formula  space group  functional  volume [Å³/atom]  experimental value
Na2SnO3 (sodium stannate)  C2/c, monoclinic  DFT-HSE06  12.1  -
LiCrB2O5(OH)  Cc, monoclinic  r2SCAN+U  7.6  -
AgSbO3 (silver antimonate)  Fd-3m, cubic  r2SCANh  13.5  volume = 13.44 Å³/atom (298 K, diffraction)
Ti2RuO6  I4_1/amd, tetragonal  DFT-r2SCAN  11.6  -